PBEsol predicts that perovskite-type CeRh₃B (remark: doubtful: the average over energy may be far from the value at the Fermi level itself, and can even change the other way) has a near-Fermi-level density of states (DOS, window half-width ≈ 0.2 eV) of 2.483 states/eV per atom.
r2SCAN+D3(BJ) predicts that copper(II) metasilicate [Pmma] (remark: not the ground state) has a maximum local spin moment of 0.695 μB.
LDA predicts that LiInGe [F-43m] (on the lattice of LiInSn) has a near-Fermi-level density of states (DOS, window half-width ≈ 0.2 eV) of 0.111 states/eV per atom.
PBEsol gives NbNi₆Ge₆ [P6/mmm] an elastic stiffness constant C33 of 396.1 GPa, an elastic stiffness constant C44 of 79.37 GPa, a Poisson's ratio (Hill) of 0.297, an aggregate compressional wave velocity V_P of 5.786 km/s, an isotropic aggregate V_S of 3.107 km/s and a θ_D^el of 441.3 K.
r2SCAN gives MnRu₂PtNi₄ [P4/mmm] (keeping the MnCo₂PtNi₄ lattice) (remark: doubtful) a net spin moment of 0.2 μB per atom.
LDA predicts that Mg2Ni2Si3 [C2/m] (+1% uniaxial strain along [100]) has a near-Fermi-level density of states (DOS, window half-width ≈ 0.2 eV) of 0.297 states/eV per atom.
optPBE-vdW predicts that Pd₃Co₇ [C2/m] has a near-Fermi-level density of states (DOS, window half-width ≈ 0.2 eV) of 1.038 states/eV per atom, a spin polarization P close to the Fermi level of -73.51 % and a maximum local spin moment of 1.751 μB.
HISS+SOC predicts that C₅H₅ClIN [P2₁/m] has a calculated E_g^dir of 3.224 eV.
MACE-MPA-0 (machine-learned potential) predicts that PuPt [Pm-3m] (remark: without LO-TO splitting) has a top zone-centre optical mode of 83 cm⁻¹.
HSE12 predicts that ZrCu2Sb [P63/mmc] has a near-Fermi-level density of states (DOS, window half-width ≈ 0.2 eV) of 0.417 states/eV per atom.
r2SCAN gives In2AlN2As [P3m1] (+2% biaxial strain in the (0001) plane, other dimensions held) an average distance from each atom to its closest neighbor of 2.136 Å, a smallest first-neighbour distance of arsenic of 2.370 Å and a maximum distance from As to its first-shell neighbors of 2.709 Å.
PBEsol gives NaAc₂FeSe₆ [Fm3̄m] a near-Fermi-level density of states (DOS, window half-width ≈ 0.2 eV) of 0.775 states/eV per atom, a spin polarization P close to the Fermi level of -42.94 % and a maximum local spin moment of 1.787 μB.
MGGAC gives carborundum [P3m1] ((112̄0)-plane biaxial strain: +2%) a directional harmonic mean hole mass ⟨1/m_h*⟩⁻¹ of 0.596 mₑ. Experimentally, unstrained SiC (phase not stated) has a hole mass of 1 m_e.
LC-ωPBE gives PbVS₃ [Cmc2₁] (FM state) a maximum local spin moment of 1.088 μB.
PBEsol gives Zr2CoPtCu2Ga2 [P-4m2] a lowest Γ-point phonon frequency excluding acoustic modes (imaginary reported as negative) of 44.56 cm⁻¹.
r2SCAN+rVV10 predicts that Pt₃S₅Se [R3] has a mass per unit volume of 7.928 g cm⁻³, an average distance from each atom to its closest neighbor of 2.402 Å, a unit cell dimension a of 6.203 Å, a c-axis length of 15.54 Å and an avg. NN distance at the Pt site (6 neighbors) of 2.412 Å.
DD-r2SCANH predicts that Mg₂MoO₅ [Cmcm] (under 10 GPa pressure) has a calculated E_g^dir of 4.122 eV.
MEAM (force field) predicts that Ni₅Cu [P6̄m2] ((0001)-plane biaxial strain: +0.75%) has a mean atomic volume of 11 Å³ per atom.
r2SCAN gives L10 titanium monoaluminide ([001] axis strained uniaxially by +1%) a unit cell dimension a of 2.803 Å, a c-axis length of 4.103 Å, a mass per unit volume of 3.855 g cm⁻³, an average distance from each atom to its closest neighbor of 2.803 Å, a smallest first-neighbour distance of aluminum of 2.803 Å and a maximum distance from Al to its first-shell neighbors of 2.853 Å. Measurements on TiAl (tetragonal P4/mmm) find a = 2.826, c = 4.074 Å (phase in multiphase Dy-doped Ti-Al alloy, XRD Rietveld refinement). Measurements on unstrained TiAl (γ, L1_0, P4/mmm) find a density of 3.837 g/cm³.
PBEsol predicts that LuZnPO [R-3m] (+2.4% uniaxial strain along [0001]) has a mean atomic volume of 16 Å³ per atom.
EAM (force field) gives TiMo [C2/m] an incompressibility of 158 GPa.
HSE06+D3 gives ZrClI₃ [P6₃mc] a calculated E_g^dir of 3.720 eV.
HSE06 predicts that W₂FePt₉ [P4/mmm] has a near-Fermi-level density of states (DOS, window half-width ≈ 0.4 eV) of 0.534 states/eV per atom, a spin polarization P close to the Fermi level of -71.26 % and a maximum local spin moment of 3.706 μB.
TASK predicts that W5As4 [I4/m] (on the lattice of W5P4) has a near-Fermi-level density of states (DOS, window half-width ≈ 0.2 eV) of 0.306 states/eV per atom.
PBEsol+DMFT predicts that rosiaite-type nickel(II) antimonate has a maximum long-time d-shell magnetic moment in the paramagnetic phase of 1.889 μB and a largest equal-time local magnetic moment of any d shell of 1.921 μB.
r2SCAN+D3(BJ) predicts that W₃ZrS₆Te₂ [Imm2] ([001] axis strained uniaxially by +1%) has a maximum distance from Te to its first-shell neighbors of 2.735 Å and a ⟨ε_⊥⟩ of -0.175 %.
PBEsol gives V₅Ir [Cmmm] (under 4 GPa pressure) a reflectance R at λ = 589 nm of 62.14 %, a refractive index at a wavelength of 589 nm of 3.490, an imaginary part of the refractive index at 589 nm of 4.088, a refractive index at a wavelength of 193 nm of 1.069 and an imaginary part of the refractive index at 193 nm of 2.588.
r2SCAN+D3(BJ) predicts that NbOBrI₂ [C2/m] ((010)-plane biaxial strain: +0.5%) has a mean atomic volume of 30 Å³ per atom.
PBEsol gives CuAu-I-type PtMn ((100)-plane biaxial strain: +2%) a c-axis length of 3.771 Å, a mass per unit volume of 14.50 g cm⁻³, an average distance from each atom to its closest neighbor of 2.712 Å, a smallest first-neighbour distance of manganese of 2.712 Å, a maximum distance from Mn to its first-shell neighbors of 2.797 Å and an out-of-plane strain normal to (100) of -0.971 %. Experiment gives unstrained PtMn (P4/mmm) c = 3.67 Å (powder).
PET-OMat-S (machine-learned potential) predicts that Sc₇V₂Te₂ [Imm2] has a lowest Γ-point phonon frequency excluding acoustic modes (imaginary reported as negative) of 76.01 cm⁻¹.
rVV10 gives InSnCrCl₆ [P3] (+1.5% shear, axes [11̄00] and [112̄0]) a net spin moment of 0.3 μB per atom.
PET-MAD-S 1.6 (machine-learned potential) predicts that Hg₃Zn₃Se₄Te₂ [P3m1] ((0001)-plane biaxial strain: +2%) has an elastic strain energy of 5.640 meV per atom and an avg. in-plane stress (+ = tension) of 1.595 GPa.